r2SCAN+U gives infinite-layer LaNiO₂ a real dielectric function ε_1(633 nm) of 5.2 and an absorptive part ε_2 of the complex permittivity for 633 nm light of 2.0.
r2SCAN gives Ge₂Ti in P6₂22 a mean atomic volume of 15.8 Å3/atom. In experiments on Ge2Ti (Fddd), the volume is 15.97 Å³/atom (diffraction).